First-principles data

NaPbRhF6 (space group P42nm) was studied in DFT-r2SCAN, where its effective mass of electrons equals 5.10 m_e.
Within DFT-r2SCAN, Sr₈GaGe₂ (space group C2/m) is found to have a NN Sr–Ge separation of 3.16 Å and a NN Sr–Ga separation of 3.30 Å.
Within DFT-r2SCAN, MgGeN2 (space group I-42d) is found to have a r2SCAN gap without SOC of 3.19 eV. Experimentally, MgGeN2 (Pna21) has a band gap of 4.28 eV (film, optical transmittance).
Within DFT-r2SCAN, Rb₂ZrF₆ (space group Cmcm) is found to have an energy above the convex hull of 0.0 meV atom⁻¹, a cohesive energy per atom of 5.06 eV atom⁻¹ and a calculated density of 4.39 g/cm3.
Within DFT-r2SCAN, NaCuScCl₆ (space group C2) is found to have a ΔH_f of -1.78 eV atom⁻¹.
Within DFT-r2SCAN, Sc₂RhZn (space group Pmma) is found to have a single-crystal elastic constant C11 of 171 GPa, a single-crystal elastic constant C12 of 84.0 GPa, a single-crystal elastic constant C13 of 58.3 GPa, a single-crystal elastic constant C22 of 152 GPa, a single-crystal elastic constant C23 of 89.5 GPa and a single-crystal elastic constant C33 of 190 GPa.
La₂ScIn (space group P4/mmm) was studied in DFT-r2SCAN, where its imaginary part of the dielectric constant due to interband transitions at 0.5 eV equals 71, its imaginary part of the dielectric constant due to interband transitions at 0.75 eV equals 48, its imaginary part of the dielectric constant due to interband transitions at 1 eV equals 36, its imaginary part of the dielectric constant due to interband transitions at 1.25 eV equals 45, its imaginary part of the dielectric constant due to interband transitions at 1.5 eV equals 34 and its imaginary part of the dielectric constant due to interband transitions at 2 eV equals 18.
Within r2SCAN+U, Fe₃O₂F₄ (space group C2) is found to have an effective density of states for holes at T = 300 K of 1.7e+21 per cm³, a spacing between the uppermost valence band and the next one of like spin of 0.25 eV and an energy separation between the spin-up and spin-down valence-band maxima of 1.21 eV.
Within DFT-r2SCAN, U₂ReSi₃ (space group P6₃/mmc) is found to have a resistivity–mean free path product along the worst axis of 29.1 ×10⁻¹⁶ Ω m² and a degree of spin polarization of the current of 34 %.
Within DFT-r2SCAN, Ba2Pt6AlSi (space group R-3m) is found to have an average partial charge on barium by Bader partitioning of 1.38 e, an average partial charge on platinum by Bader partitioning of -1.02 e, an average partial charge on aluminum by Bader partitioning of 2.04 e and an average partial charge on silicon by Bader partitioning of 1.33 e.
EuAl₂Se₂S₂ (space group Cccm) was studied in r2SCAN+rVV10 shifted to the HSE06 gap, where its photon energy at which the direct absorption coefficient reaches 1 μm⁻¹ equals 3.26 eV, its calculated absorption threshold measured from the band-gap energy equals 0.17 eV, its photon energy at which the direct absorption coefficient reaches 10 μm⁻¹ equals 6.56 eV, its α at 589 nm (direct transitions only) equals 0.00 per μm and its photovoltaic efficiency limit of a 0.5 μm film from direct optical transitions equals 2.3 %.
Ca₄YTe₅ (space group I4/mmm) was studied in r2SCAN+rVV10, where its daylight transmittance of a 10 nm film equals 89 %, its width of the photon-energy range with hyperbolic dispersion equals 0.33 eV and its average imaginary part of the interband relative permittivity (800–2500 nm) equals 4.2.
Within DFT-r2SCAN, Mn₃Fe₂ (space group R-3m) is found to have an unscreened Drude plasma energy of 3.80 eV, a minimum unscreened plasma energy over polarizations of 2.12 eV, an energy of the lowest plasmon mode of 11.22 eV, a −ε′/ε″ (633 nm) of 0.42, a solar absorptance at zero transmittance of 37 % and a daylight transmittance of a 10 nm film of 30 %.
Within DFT-r2SCAN, MgHf₂Ni₉ (space group P4/mmm) is found to have a relative change in magnetic moment per unit volumetric strain, (dM/M)/(dV/V) of 1.06 and an inverse volume compressibility of 180 GPa.
Within DFT-r2SCAN, FeAuZn₆ (space group P4/mmm) is found to have a ΔH_f of -0.06 eV atom⁻¹.
Sc₂HfP₃ (space group C2/m) was studied in DFT-r2SCAN, where its ΔH_f equals -1.63 eV atom⁻¹.
Within DFT-r2SCAN, Rb₂TcCl₂F₄ (space group C2/m) is found to have a spacing between the uppermost valence band and the next one of like spin of 0.25 eV.
Within r2SCAN+rVV10, Rb₂LiVS₄ (space group Fddd) is found to have a single-crystal elastic constant C44 of 6.6 GPa, a single-crystal elastic constant C55 of 7.1 GPa and a single-crystal elastic constant C66 of 12.0 GPa.
LaMgIr2Ga2 (space group P-3m1) was studied in DFT-r2SCAN, where its imaginary part of the dielectric constant due to interband transitions at 3 eV equals 11 and its imaginary part of the dielectric constant due to interband transitions at 5 eV equals 7.2.
Within DFT-r2SCAN, LaScZn₁₀ (space group Pmmm) is found to have a single-crystal elastic constant C44 of 30.5 GPa, a single-crystal elastic constant C55 of 56.3 GPa and a single-crystal elastic constant C66 of 64.3 GPa.
Within DFT-r2SCAN, Ca₄PS₂Br (space group P2/m) is found to have an electron DOS mass m_de of 0.56 m_e, an electron effective density of states (Nc) at 300 K of 1.1e+19 per cm³, a splitting between the lowest and second-lowest conduction bands of 0.02 eV, a hole eff. mass of 0.67 m_e, a valence-band density-of-states effective mass of 1.1 m_e and an effective density of states for holes at T = 300 K of 2.8e+19 per cm³.
Ag₅ZnGa₄ (space group C2/m) was studied in DFT-r2SCAN, where its optical reflectivity R at 450 nm equals 75 %, its optical reflectivity R at 550 nm equals 76 %, its optical reflectivity R at 633 nm equals 76 % and its optical reflectivity R at 650 nm equals 75 %.
Ca3Mg2Cu7 (space group R-3m) was studied in DFT-r2SCAN, where its Cu–Cu nearest-neighbor distance equals 2.54 Å, its NN Mg–Cu separation equals 2.65 Å, its NN Ca–Cu separation equals 3.02 Å and its NN Ca–Mg separation equals 3.10 Å.
Ca2(SO4)2·H2O (space group P31) was studied in r2SCAN shifted to the HSE06 gap, where its photon energy at which the direct absorption coefficient reaches 1 μm⁻¹ equals 8.23 eV, its calculated absorption threshold measured from the band-gap energy equals 0.58 eV, its photon energy at which the direct absorption coefficient reaches 10 μm⁻¹ equals 8.84 eV, its α at 589 nm (direct transitions only) equals 0.00 per μm and its photovoltaic efficiency limit of a 0.5 μm film from direct optical transitions equals 0.0 %.
MgRhAsO6 (space group P-31c) was studied in DFT-r2SCAN, where its antiferromagnetic ordering temperature equals 382 K, its molecular-field ordering temperature equals 626 K, its paramagnetic Curie temperature θ_p equals 593 K, its energy width of the spin-wave spectrum equals 241 meV, its maximum spin-wave velocity equals 14 km s⁻¹ and its min. magnon speed equals 2.9 km s⁻¹.
ScCo₃C (space group Pm-3m) was studied in DFT-r2SCAN, where its imaginary part of the dielectric constant due to interband transitions at 3 eV equals 17 and its imaginary part of the dielectric constant due to interband transitions at 5 eV equals 10.
Within DFT-r2SCAN, Mg₃Zr₂ (space group R-3m) is found to have an optical reflectivity R at 450 nm of 65 %, an optical reflectivity R at 550 nm of 72 %, an optical reflectivity R at 633 nm of 74 % and an optical reflectivity R at 650 nm of 74 %.
C₁₁H₁₆N₃O₈P (space group P-1) was studied in r2SCAN+rVV10, where its ΔH_f equals -0.26 eV atom⁻¹.
Cs3AuF6 (space group P4/mnc) was studied in DFT-r2SCAN, where its ΔH_f equals -2.31 eV atom⁻¹.
LaRh₂Bi (space group Pnma) was studied in DFT-r2SCAN, where its DOS at E_F equals 0.80 per eV per atom.
RbBe2PuF8 (space group R32) was studied in DFT-r2SCAN, where its volume equals 15.1 Å^3/atom.
Within DFT-r2SCAN, Ba₅Ga₅Sb (space group P-6m2) is found to have an optical reflectivity R at 450 nm of 48 %, an optical reflectivity R at 550 nm of 47 %, an optical reflectivity R at 633 nm of 51 % and an optical reflectivity R at 650 nm of 52 %.